First-principles data

zinc-blende Sn0.5Ge0.5, at 1.5 GPa
functional: PET-OMat-S (machine-learned potential)
remark: without LO-TO splitting
ω_max(Γ): 230 cm⁻¹

RhCu3Al8 (space group C2)
functional: MACE-MPA-0 (machine-learned potential)
remark: without LO-TO splitting
ω_max(Γ): 335 cm⁻¹

rutile ZnF2 (space group P42/mnm), +1.6% biaxial strain in the (001) plane
functional: PET-OMAD-S (machine-learned potential)
remark: without LO-TO splitting
ω_max(Γ): 486 cm⁻¹
observed: unstrained ZnF2 (rutile, P42/mnm): highest zone-centre phonon 522 cm⁻¹ (single crystal, B2g mode)

YScIn2N4 (space group I4/mmm)
functional: SevenNet-l3i5 (machine-learned potential)
remark: without LO-TO splitting
ω_max(Γ): 468 cm⁻¹

Li5MoNAs2 (space group P4/mmm, #123)
functional: MACE-MPA-0 (machine-learned potential)
remark: without LO-TO splitting
ω_max(Γ): 622 cm⁻¹

NaNiFeAs2 (space group I-4m2, #119)
functional: PET-OMat-S (machine-learned potential)
remark: without LO-TO splitting
ω_max(Γ): 307 cm⁻¹

low quartz (SiO2), -1.2% uniaxial strain along [0001]
functional: DFT (PBE)
remark: without LO-TO splitting
ω_max(Γ): 1134 cm⁻¹
observed: unstrained SiO2 (P3221): highest zone-centre phonon 1157 cm⁻¹ (1.5 K, infrared reflectivity fit)

AgCuBr2 (space group P3m1)
functional: DFT (r2SCAN)
remark: without LO-TO splitting
ω_max(Γ): 169 cm⁻¹

HgZn2SeTe2 (space group I-4m2)
functional: DFT (PBE)
remark: without LO-TO splitting
ω_max(Γ): 180 cm⁻¹

CdHg2 (space group P6/mmm, #191)
functional: DFT (PBE)
remark: without LO-TO splitting
ω_max(Γ): 66 cm⁻¹

rock-salt LaSe
functional: DFT (r2SCAN)
remark: without LO-TO splitting
ω_max(Γ): 180 cm⁻¹

SrCaPb2O6 (space group P4/mmm, #123)
functional: SevenNet-l3i5+D3(BJ) (machine-learned potential)
remark: without LO-TO splitting
ω_max(Γ): 643 cm⁻¹

CoVSi4 (space group R-3m)
functional: PET-OMat-S (machine-learned potential)
remark: without LO-TO splitting
ω_max(Γ): 400 cm⁻¹

hexagonal CdTe (space group P6_3mc, #186)
functional: PET-MAD-S 1.6+D3(BJ) (machine-learned potential)
remark: without LO-TO splitting
ω_max(Γ): 147 cm⁻¹
observed: CdTe (F-43m): highest zone-centre phonon 141 cm⁻¹ (Raman scattering)

ordered MgS0.5Se0.5 (space group P3m1, #156)
functional: DFT (PBE)
remark: without LO-TO splitting
ω_max(Γ): 323 cm⁻¹

ordered Si0.5Ge0.5 (space group P-6m2, #187), +2% uniaxial strain along [11-20]
functional: DFT (PBEsol)
remark: without LO-TO splitting
ω_max(Γ): 459 cm⁻¹
observed: Si0.5Ge0.5 (diamond-type random alloy, Fd-3m): highest zone-centre phonon 490 cm⁻¹ (film, 300 K, Raman scattering)